As measured, TiAl (P4/mmm) has a formation enthalpy of -75 kJ/mol. With r2SCAN, we obtain for titanium aluminide in Cmcm, no. 63 an E$_{f}$ of -0.40 eV per atom.
Calculations on PbCdS$_{2}$ in Cm, no. 8 with r2SCAN+rVV10 (remark: doubtful: it includes the strain energy of another functional's geometry) yield an E$_{f}$ of -0.58 eV per atom.
Calculations on CuHgO$_{2}$ in P3m1, no. 156 with MACE-MPA-0 (machine-learned potential) yield an E$_{f}$ of -0.37 eV per atom.
With PBE, we obtain for Ti$_{5}$CoSb$_{2}$ in I4/mcm, no. 140 an E$_{f}$ of -0.45 eV per atom.
Calculations on WNbAs2P2 in Cm, No. 8 with PET-OMat-S (machine-learned potential) yield an E$_{f}$ of -0.37 eV per atom.
Calculations on In$_{3}$Al$_{3}$PSb$_{5}$ in P3m1, no. 156 with LDA yield an E$_{f}$ of -0.10 eV per atom.
With PBEsol, we obtain for CsCu$_{2}$Cl$_{3}$ in Cmcm, no. 63 an E$_{f}$ of -1.00 eV per atom.
With PBE, we obtain for CdHg$_{3}$STe$_{3}$ in Pmm2, no. 25 an E$_{f}$ of -0.21 eV per atom.
With LDA, we obtain for RbTlMg2F6 in P4/mmm (remark: doubtful: it includes the strain energy of another functional's geometry) an E$_{f}$ of -3.24 eV per atom.
With LDA, we obtain for Co2PtRuSi4 in Pm an E$_{f}$ of -0.66 eV per atom.
With RPBE, we obtain for TiCu2Al in P4/mmm an E$_{f}$ of -0.18 eV per atom.
With PBEsol, we obtain for Zn2In3AlO8 in R-3m an E$_{f}$ of -1.82 eV per atom.
With PBE, we obtain for KScNb$_{2}$O$_{6}$ in Amm2, no. 38 (remark: doubtful: it includes the strain energy of another functional's geometry) an E$_{f}$ of -2.52 eV per atom.
Calculations on PbLi$_{2}$Sn in Fm$\bar{3}$m, no. 225 with PET-OMat-S (machine-learned potential) yield an E$_{f}$ of -0.32 eV per atom.
Calculations on Li$_{2}$CoMn$_{3}$O$_{8}$ in R$\bar{3}$m, no. 166 with PBE yield an E$_{f}$ of -1.76 eV per atom.
With r2SCAN, we obtain for YAlBN3 in P3m1 an E$_{f}$ of -0.81 eV per atom.
In experiments on Ta2O5 (phase not stated), the formation enthalpy is -486 kcal/mol (298 K). With PBE, we obtain for tantalum pentoxide in I4/mmm, no. 139 (remark: doubtful: it includes the strain energy of another functional's geometry) an E$_{f}$ of -2.83 eV per atom.
With r2SCAN, we obtain for HgZnSeTe in R3m, no. 160 (remark: doubtful: it includes the strain energy of another functional's geometry) an E$_{f}$ of -0.45 eV per atom.
Calculations on TaHf$_{2}$C$_{3}$ in Immm, no. 71 with PBE yield an E$_{f}$ of -0.93 eV per atom.
With MACE-MPA-0 (machine-learned potential), we obtain for ScAlGa$_{2}$O$_{6}$ in Cm, no. 8 an E$_{f}$ of -2.64 eV per atom.
Calculations on Al$_{7}$P$_{6}$As in Cm, no. 8 with PET-MAD-S 1.6 (machine-learned potential) yield an E$_{f}$ of -0.72 eV per atom.
Experiment gives HfSiO4 (I41/amd) a formation enthalpy of -3.542 eV/atom (powder, 298 K, drop solution calorimetry). Calculations on HfSiO4 in P-3m1 with LDA (remark: doubtful: it includes the strain energy of another functional's geometry) yield an E$_{f}$ of -3.16 eV per atom.
Calculations on GeSc$_{2}$Se$_{2}$Te$_{2}$ in I$\bar{4}$m2, no. 119 with PBEsol yield an E$_{f}$ of -0.98 eV per atom.
With PBEsol+D3(BJ), we obtain for GaInAsSb in R3m, no. 160 an E$_{f}$ of -0.11 eV per atom.